DFT results

Task: estimate the PBE result for BiCuOSe (space group P4/nmm, no. 129) (uniaxial strain ∥ [100]: -1.6%).
Answer: lattice constant c 9.160 Å, density 8.640 g/cm³, mean distance to the nearest neighbour 2.427 Å, shortest distance from Se to its first shell of neighbours 2.519 Å and longest distance from Se to its first shell of neighbours 2.533 Å
Experimentally, unstrained BiCuOSe (P4/nmm) has a density of 8.9 g/cm³ (298 K, theoretical density from cell). Experimentally, unstrained BiCuOSe (tetragonal layered, P4/nmm) has a = 3.926, c = 8.925 Å (XRD refinement).

Task: estimate the PBEsol result for As4CaMgZn4 (space group P2/m, no. 10) (-1.2% equibiaxial strain in (001)).
Answer: energy relative to the unstrained cell 2.378 meV/atom and mean in-plane stress, positive in tension -1.607 GPa

Q: What does LDA give for MgSe2Zn (space group P3m1, no. 156) (P3m1 ordered phase, 50% dissimilar pairs)?
A: The energy relative to the P3m1 order with 38% unlike pairs is 2.054 meV/atom.

Q: What does HSE06@PBE give for BiSSbTe2 (space group Cm, no. 8)?
A: The calculated smallest direct gap is 0.413 eV.

Q: What does r2SCAN give for B2 NiZn?
A: The energy of formation is -0.24 eV per atom.

Task: estimate the r²SCAN+D3(BJ) result for 2H-tin disulfide (+2% strain along the [1-100] axis, no transverse cell relaxation).
Answer: calculated band gap 1.43 eV
Experimentally, unstrained SnS2 (berndtite, P-3m1) has a band gap of 2.1 eV.

Task: estimate the RPBE result for CoFeNiPt (space group Pmmm, no. 47) (uniaxial strain ∥ [010]: +1.5%).
Answer: net moment 1.40 μB per atom
Experimentally, unstrained Fe0.25Co0.25Ni0.25Pt0.25 (alloy, Fm-3m) has a saturation moment per atom of 1.456 μB (50 K, isothermal magnetization curve).

Q: What does LDA give for S2SeZn3 (space group Cc, no. 9) (-2.4% strain along the [100] axis, no transverse cell relaxation)?
A: The energy relative to the unstrained cell is 5.580 meV/atom and the uniaxial stress, positive in tension is -3.471 GPa.

Task: estimate the LDA result for As5B3Sb2 (space group Fmm2, no. 42) (at 0.5 GPa).
Answer: volume 18.7 Å³ per atom

Q: What does PET-OMAD-S (machine-learned potential) give for AlGaIn2N4 (space group Ama2, no. 40)?
A: The energy relative to the I-4 order is 28.11 meV/atom.

Q: What does LDA give for Ti4TaNb2Al9 (space group Pmmm)?
A: The density of states within about 0.4 eV of the Fermi level is 0.619 states/eV per atom.

Q: What does vdW-DF give for Bi4SSe (space group P-3m1, no. 164)?
A: The volume is 33.6 Å³ per atom.

Q: What does r²SCAN+SOC give for bct tin (space group I4/mmm, no. 139)?
A: The density of states within about 0.4 eV of the Fermi level is 0.523 states/eV per atom.

Q: What does MACE-MPA-0 (machine-learned potential) give for AgMn6Ni (space group P4/mmm, no. 123)?
A: The energy of formation is 0.18 eV per atom.

Task: estimate the r2SCAN result for AlGaO3 (space group R32, no. 155) (-3.6% equibiaxial strain in (10-10)).
Answer: energy relative to the unstrained cell 35.79 meV/atom and mean in-plane stress, positive in tension -18.10 GPa

Q: What does PBEsol give for FeMnNi6 (space group Cmmm, no. 65) (+3% equibiaxial strain in (001), other strain components zero)?
A: The density of states within about 0.4 eV of the Fermi level is 0.853 states/eV per atom, the spin polarisation near the Fermi level is -27.08 %, the largest spin moment on one atom is 3.267 μB, the energy relative to the unstrained cell is 25.84 meV/atom and the mean in-plane stress, positive in tension is 11.98 GPa.